Computed values

According to PBE, B2 AuZn (space group Pm-3m) (+1% uniaxial strain along [111], other dimensions held) (remark: without LO-TO splitting) has an ω_max(Γ) of 156 cm⁻¹.
At the r²SCAN level, tetragonal TaZrC2 (space group P4/mmm) (1 + 1 superlattice) shows a phonon-induced electrical resistivity parallel to the basal plane at 300 K of 22.79 uOhm cm, a phonon-limited electrical resistivity ρc at 300 K of 16.73 uOhm cm, a λep of 0.701 and a conduction-electron mean free path at 300 K of 5.442 nm.
At the PBEsol level, cubic LiI (+0.75% biaxial strain in the (001) plane) (remark: doubtful) shows a mh* (harmonic average over directions) of 0.784 m_e.
At the PBEsol level, trigonal Ga2Ni (space group P-3m1) (on the lattice of NiAl2) (remark: without LO-TO splitting) shows an ω_max(Γ) of 248 cm⁻¹.
According to r²SCAN, tetragonal Ru2LuSi2 (space group I4/mmm) has a density of electronic states g(E) within roughly 0.2 eV on either side of the Fermi level of 0.451 states/eV per atom, a direction-averaged Drude plasma frequency of 4.695 eV, an intraband plasma energy for polarisation parallel to the basal plane of 4.315 eV, a Drude ħω_p (c-axis component) of 5.375 eV, a ρ × λ (directional average) of 13.18 10⁻¹⁶ Ω m² and an in-plane ρλ product of 15.64 10⁻¹⁶ Ω m².
At the PBEsol level, scheelite-type ReNaO4 shows a mean atomic volume of 14 A^3/atom.
According to PET-OMAD-S+D3(BJ) (machine-learned potential), cubic Mg3SrO4 (space group Pm-3m) has a mean atomic volume of 12 A^3/atom.
At the PET-OMAD-S (machine-learned potential) level, zinc-blende BSb shows a Debye temperature from elastic constants of 426.8 K.
According to PBEsol, cubic SnInSc6C2 (space group Fm-3m) has a calculated electronic band gap of 0.0 eV.
At the r2SCAN+rVV10 level, graphite (C) (space group P6_3/mmc) shows a mean atomic volume of 9 A^3/atom. In experiments on C (P63/mmc), the volume is 8.82 Å³/atom (diffraction).
At the PET-OMat-S+D3(BJ) (machine-learned potential) level, GaAl2P2Sb (space group I-4m2) (remark: without LO-TO splitting) shows an ω_max(Γ) of 416 cm⁻¹.
At the PBEsol level, ScInN2 (space group R3m) shows an effective mass of electrons of 0.20 m_e.